AM05 gives gamma'-MoC (P6_3/mmc) an incompressibility of 362 GPa. Measurements on LiCl (Fm-3m) find a longitudinal speed of sound of 5.17 km/s (rock salt, 300 K, Hill average of measured single-crystal constants, ultrasonic pulse), a transverse speed of sound of 3.052 km/s (rock salt, 295 K, Hill average of single-crystal constants, ultrasonic pulse) and a Debye temperature of 422 K (calorimetric, limit T to 0 K). vdW-DF-cx predicts that rock-salt LiCl (Fm-3m) has a longitudinal velocity of sound of 5.62 km/s, a shear sound velocity of 3.39 km/s and a Debye temperature θ_D of 437 K. As measured, WPbO4 (I41/a) has a bulk modulus of 67 GPa. AM05 gives scheelite-type WPbO4 an incompressibility of 68 GPa. As measured, EuTe (phase not stated) has a zone-centre LO phonon of 145 cm⁻¹ (1.8 K, resonant Raman scattering). r²SCAN+rVV10 predicts that rock-salt EuTe (remark: the same as without the splitting, since it is a metal in r²SCAN+rVV10) has a highest Γ phonon frequency (with NAC) of 116 cm-1. In the lab, MgCaSi2O6 (C2/c) shows a shear modulus of 63.7 GPa (diopside), a Young's modulus of 170 GPa (diopside, sintered bioceramic) and a Poisson's ratio of 0.26 (diopside, polycrystal, quasi-isotropic average). PBE gives clinopyroxene MgCaSi2O6 an aggregate shear modulus of 62.7 GPa, a polycrystalline Young's modulus E of 155 GPa, a Poisson coefficient ν in the isotropic approximation of 0.236, an elastic stiffness coefficient c11 of 183 GPa, an elastic stiffness coefficient c12 of 62.0 GPa and an elastic stiffness coefficient c13 of 50.1 GPa. Measurements on NbBr5 (phase not stated) find a band gap of 2.0 eV. G₀W₀@PBE predicts that NbBr5 (P-1) (structure relaxed with r2SCAN+rVV10) has a calculated band gap E_g of 2.99 eV. In experiments on GdAs (Fm-3m), the formation enthalpy is -74.4 kcal/mol (NaCl structure). r²SCAN predicts that GdAs (Fm-3m) has a formation energy per atom of -1.75 eV/atom. Experimentally, BaEr2ZnO5 (Pnma) has a static permittivity of 16.3 (ceramic, at 9.9 GHz). LDA predicts that BaEr2ZnO5 (Pnma) has a total (electronic + ionic) dielectric constant of 18.3. Measurements on Li2Te (Fm-3m) find a volume of 22.93 Å³/atom (diffraction). optB86b-vdW predicts that antifluorite Li2Te (Fm-3m) has an atomic volume of 22.8 Å³/atom. Experiment gives Cr23C6 (Fm-3m) a formation enthalpy of -328.4 kJ/mol, or -0.1174 eV/atom (cubic, 298 K). PBEsol predicts that Cr23C6 (Fm-3m) has a formation energy per atom of -0.14 eV/atom. DD-RSH-CAM with spin-orbit coupling predicts that Ag2KSbS3 (P-1) (based on the r2SCAN crystal structure) has a calculated band gap E_g of 3.13 eV. Measurements on FeNaCs2Cl6 (Fm-3m) find a volume of 27.64 Å³/atom (300 K, diffraction). revPBE+D3 gives double perovskite FeNaCs2Cl6 (Fm-3m) an atomic volume of 28.4 Å³/atom. In the lab, In4Te3 (Pnnm) shows a volume of 31.62 Å³/atom (diffraction). HSE06+D3 predicts that In4Te3 (Pnnm) has an atomic volume of 30.3 Å³/atom. r²SCAN predicts that InCl3 (C2/m) has an atomic volume of 28.3 Å³/atom. Experimentally, SnCaO3 (Pnma) has a bulk modulus of 163 GPa. PET-OMAD, Reuss's bound at 300 K, on a structure that the potential relaxed and DFT didn't predicts that SnCaO3 (Pnma) has an incompressibility of 145 GPa. In the lab, Cr2Ti (P63/mmc) shows a bulk modulus of 159 GPa (C14). RPA predicts that C14 Cr2Ti (based on the r2SCAN crystal structure) has an incompressibility of 189 GPa. r²SCANh predicts that orthopyroxene MnGeO3 has a calculated lowest direct bandgap of 2.37 eV. r²SCAN+rVV10 with independent particles and HSE06's gap, where absorption reaches 1 per μm gives NbCuCs2Se4 (Fddd) (structure relaxed with r2SCAN+rVV10) (remark: by direct transitions alone, 0.37 eV above the indirect gap) a calculated E_g (optical) of 2.91 eV. As measured, Li2S (Fm-3m) has a = 5.708 Å (antifluorite). BLYP gives antifluorite Li2S (Fm-3m) an a of 5.762 Å. Measurements on AlNi (Pm-3m) find a bulk modulus of 158 GPa. LDA gives B2 AlNi (Pm-3m) an incompressibility of 187 GPa. RPBE gives Ba3Zr2S7 (P42/mnm) a formation energy per atom of -1.84 eV/atom. PBE0 predicts that columbite-(Mn) (Nb2MnO6) (remark: of the electrons alone, at long wavelengths) has an index of refraction of 2.17 and a Δn of 0.108. HSE06+D3 gives matlockite-type SrClF (P4/nmm) a calculated band gap E_g of 7.29 eV. As measured, GeSe (Pnma) has a = 10.84 Å (orthorhombic layered alpha phase, powder, Pnma setting, X-ray diffraction reference card, on the paper's own axes). OFR2 gives alpha-GeSe (Pnma) an a of 10.833 Å, a unit-cell parameter b of 3.788 Å and a lattice parameter c of 4.501 Å. r²SCAN+D4 gives cubic Laves phase Co2Ta a magnetic moment of 1.04 μB/atom. HSEsol predicts that CdBi2S4 (C2/m) has a formation energy per atom of -0.47 eV/atom. PBE+D3 gives YCu2 (Imma) a formation energy per atom of -0.23 eV/atom. In the lab, RuBaO3 (3C cubic perovskite, Pm-3m) shows a saturation moment per atom of 0.16 μB. LDA gives 9R-RuBaO3 a magnetic moment of 0.00 μB/atom. PBEsol gives VMg2BiO6 (Pnma) an a of 12.177 Å, a unit-cell parameter b of 5.451 Å and a lattice parameter c of 7.926 Å. RPBE gives CuBiOSe (P4/nmm) a formation energy per atom of -0.54 eV/atom. Experimentally, Yb2Ti2O7 (Fd-3m) has an ordered moment of 0.95 μB (for Yb, at 0.06 K, by neutron diffraction, on a powder). HSE06 predicts that Yb2Ti2O7 (Fd-3m) has a spin magnetic moment of Yb of 0.97 μ_B. When GeTe (R3m) is measured, a = 4.162, c = 10.672 Å (polycrystal, 295 K, XRD). optB86b-vdW predicts that α-GeTe (R3m) has an a of 4.204 Å and a lattice parameter c of 10.731 Å.